With DFT (PBEsol), we obtain for AgBiO2 (space group P63/mmc) a crystal density of 7.982 g cm⁻³, an average nearest-neighbor distance of 2.121 angstrom, an a-axis length of 3.646 angstrom, a cell parameter along the c axis of 12.61 angstrom and an average distance from the Bi site to its 6 nearest neighbors of 2.384 angstrom.

With PBE+D3(BJ), we obtain for NbReS2Se2 (space group R3m) a crystal density of 7.476 g cm⁻³, an average nearest-neighbor distance of 2.468 angstrom, an a-axis length of 3.318 angstrom, a cell parameter along the c axis of 35.02 angstrom and an average distance from the Nb site to its 6 nearest neighbors of 2.518 angstrom.

When YTaO4 (P2/c) is measured, a = 5.295, b = 5.46, c = 5.108 Å (M' monoclinic, 300 K, P2/a setting, powder XRD, on the paper's own axes). When YTaO4 (M' monoclinic, P2/c) is measured, the density is 7.55 g/cm³ (lightly doped phosphor). Calculations on M'-yttrium tantalate (space group P2/c) with DFT (PBEsol) yield a crystal density of 7.630 g cm⁻³, an average nearest-neighbor distance of 1.978 angstrom, an a-axis length of 5.105 angstrom, a lattice constant b of 5.422 angstrom, a cell parameter along the c axis of 5.287 angstrom and a conventional-cell β of 96.74 deg.

Measurements on HAlO2 (Pmn21) find a density of 3.533 g/cm³ (δ) and a = 2.832, b = 4.224, c = 4.713 Å (diffraction, on the paper's own axes). Calculations on delta-HAlO2 (space group Pmn21) with DFT (PBEsol) yield a crystal density of 3.562 g cm⁻³, an average nearest-neighbor distance of 1.361 angstrom, an a-axis length of 2.841 angstrom, a lattice constant b of 4.186 angstrom, a cell parameter along the c axis of 4.703 angstrom and a smallest separation between any aluminum atom and another atom of 1.885 angstrom.

With DFT (PBE), we obtain for Hf3ZrO8 (space group Pmm2) a crystal density of 9.239 g cm⁻³ and an average nearest-neighbor distance of 2.066 angstrom.

Calculations on Co3Pd2Ge2Si3 (space group Cmmm) with DFT (PBEsol) yield a crystal density of 7.782 g cm⁻³, an average nearest-neighbor distance of 2.367 angstrom, an a-axis length of 3.794 angstrom, a lattice constant b of 26.55 angstrom, a cell parameter along the c axis of 2.623 angstrom and an average distance from the Co site to its 8 nearest neighbors of 2.431 angstrom.

Experiment gives CrPO4 (Cmcm) a = 5.165, b = 7.75, c = 6.131 Å (on the paper's own axes). With r2SCAN meta-GGA, we obtain for β-chromium phosphate (space group Cmcm) (remark: not the ground state) a crystal density of 3.952 g cm⁻³, an average nearest-neighbor distance of 1.599 angstrom, an a-axis length of 5.169 angstrom, a lattice constant b of 7.775 angstrom, a cell parameter along the c axis of 6.146 angstrom and an average distance from the P site to its 4 nearest neighbors of 1.540 angstrom.

Calculations on InGa2AlSb4 (space group Cm) with DFT (PBEsol) yield a crystal density of 5.279 g cm⁻³, an average nearest-neighbor distance of 2.671 angstrom, an a-axis length of 16.31 angstrom, a lattice constant b of 4.393 angstrom, a cell parameter along the c axis of 7.604 angstrom and a conventional-cell β of 117.5 deg.